Calculated properties

formula; space group; system; functional; remark; result; lab value
triclinic palladium silver gallium fluoride (PdAg2GaF6); P-1; neutral palladium on the silver site, vs. pure elements, 30 atoms/cell; DFT-r2SCAN; -; formation energy 1.21 eV; -
monoclinic YAu3Ga2 intermetallic; C2/m; -; DFT-PBEsol; -; heat of formation -0.58 eV per atom; -
monoclinic AlAs2In4P3; Cm; silicon at the arsenic position, substituted fraction x = 1/6; DFT-PBEsol; doubtful; substitution energy 1.63 eV; -
CaAgCuSi2; I-4m2; (100) surface, 8.2 Å film; r2SCAN+rVV10+SOC; -; work function Φ 4.03 eV; -
tetragonal SbScTe; I4/mmm; (100) slab, 4.1-Å-thick slab; DFT-r2SCAN; -; "average nearest-neighbor distance ⟨dNN⟩ 2.854 Å; separation of the film's two opposite outermost atomic planes 3.471 Å; closest atom–atom distance 2.835 Å"; -
rhombohedral Ir6SeTe15; R-3; two dopants in close proximity; DFT-PBEsol; -; "near-Fermi-level density of states (DOS, window half-width ≈ 0.4 eV) 0.328 states/eV per atom; binding energy Eb of the defect pair (negative for attraction) 0.060 eV"; -
orthorhombic MgPdAg6 intermetallic; Fmmm; -; DFT-r2SCAN; -; near-Fermi-level density of states (DOS, window half-width ≈ 0.4 eV) 0.307 states/eV per atom; -
tetragonal SrRuIrGa2 intermetallic; I-4m2; (100) slab, 12.7-Å-thick slab; DFT-HSE06; -; calculated energy gap 0.00 eV; -
Ti5Ni7; P-3m1; -; DFT-PBEsol; -; "near-Fermi-level density of states (DOS, window half-width ≈ 0.4 eV) 1.248 states/eV per atom; G_VRH 79.16 GPa; VRH-averaged elastic modulus E 208.4 GPa; second-order elastic constant C11 325.8 GPa; second-order elastic constant C12 121.0 GPa; second-order elastic constant C13 123.6 GPa"; -
Y2Sc2CSb2; I4/mmm; Ge substituting for Sb, 1 in 10; DFT-r2SCAN; -; substitution energy 0.36 eV; -
rhombohedral potassium thallium iodide (KTlI2); R-3m; (11-20) slab, 9.8-Å-thick slab; HSEsol; -; calculated energy gap 3.77 eV; -
Cs2ThI6; Fm-3m; -; BEEF-vdW; doubtful; harmonic average of the effective mass of holes over crystal directions 1.280 m_0; -
HfSi2; P6222; -; DFT-PBEsol; -; volume per atom 15.8 Å³ per atom; HfSi2 (Cmcm): volume = 16.23 Å³/atom (diffraction)
Ti3Ni13; P-6m2; -; DFT-r2SCAN; doubtful; bulk elastic modulus 210 GPa; -
monoclinic cobalt aluminum silicide (Co3AlSi5); C2/c; -; r2SCAN+rVV10; -; near-Fermi-level density of states (DOS, window half-width ≈ 0.4 eV) 0.455 states/eV per atom; -
trigonal zirconium tantalum niobium telluride (Zr2TaNbTe8); P-3m1; neutral tellurium vacancy (site 3 of 4), supercell size: 36 atoms; r2SCAN+D3(BJ); -; mean outward relaxation of the nearest neighbours around the defect 0.273 Å; -
cubic zirconium pyrovanadate; Pa-3; rhenium at the zirconium position, substituted fraction x = 1/4; DFT-r2SCAN; doubtful; avg. dopant–NN distance (6 neighbors) 1.909 Å; -
trigonal Al2AsIn2P3; P3m1; (11-20) slab, 10.1-Å-thick slab; r2SCAN+D3(BJ)-ATM; -; calculated minimum direct energy gap 2.026 eV; -
tetragonal Al3AsSb2; I-4m2; (100) slab, 4.3-Å-thick slab; TASK; -; CBM depth below vacuum 3.15 eV; -
orthorhombic AgCu2Al3In intermetallic; Amm2; -; DFT-r2SCAN; -; "crystal density 6.435 g/cm³; average nearest-neighbor distance ⟨dNN⟩ 2.668 Å; a-axis lattice constant 4.029 Å; unit cell dimension b 4.026 Å; cell length c 27.41 Å; mean Al–neighbor distance (12 nearest neighbors) 2.856 Å"; -
GdNbO4; I41/a; (001) surface, 5.5 Å film; DFT-HSE06; -; E_vac − E_VBM 8.16 eV; -
cubic MgRuNiGa intermetallic; F-43m; neutral magnesium on the gallium site, vs. pure elements, 32 atoms/cell; vdW-DF-cx; doubtful: it includes the strain energy of another functional's geometry; formation energy 1.17 eV; -
rhombohedral carborundum; R3m; two-dimensional crystal, 1-layer; rVV10; -; harmonic average of the effective mass of holes over crystal directions 0.493 m_0; -
tetragonal samarium ruthenium germanide (SmRuGe); P4/nmm; -; DFT-HSE06; -; calculated energy gap 0.00 eV; -
LiNbO3-type magnesium titanium trioxide; -; manganese at the titanium position, 12.5% Mn doping; DFT-r2SCAN; -; "total spin magnetic moment of the cell 3 μB; max. atomic spin moment ms 2.596 μB"; -
monoclinic GeO5Sn3; P21; neutral oxygen vacancy (site 2 of 5), vs. pure elements, 36 atoms/cell; vdW-DF2; -; formation energy 3.09 eV; -
trigonal indium gallium aluminum nitride (InGa2Al5N8); P3m1; neutral gallium on the indium site, vs. pure elements, 64 atoms/cell; DFT-PBEsol; -; formation energy -1.86 eV; -
trigonal lanthanum palladium boride (La2Pd6B); P-3m1; (0001) slab, 15.9-Å-thick slab; DFT-HSE06; -; calculated energy gap 0.00 eV; -
cubic GeO6Pb2Si; Fm-3m; -; DFT-r2SCAN; -; heat of formation -1.77 eV per atom; -
tetragonal MnPd4 intermetallic; I4/m; (001) slab, 5.9-Å-thick slab; DFT-PBEsol; not the ground state; work function Φ 4.93 eV; -
tetragonal rubidium sodium oxide (RbNaO); P4/nmm; (100) slab, 6.1-Å-thick slab; WC; -; calculated minimum direct energy gap 1.048 eV; -
chalcopyrite-type zinc germanium diphosphide; -; cobalt at the zinc position, substituted fraction x = 1/8; SevenNet-0+D3(BJ) (machine-learned potential); -; substitution energy 0.21 eV; -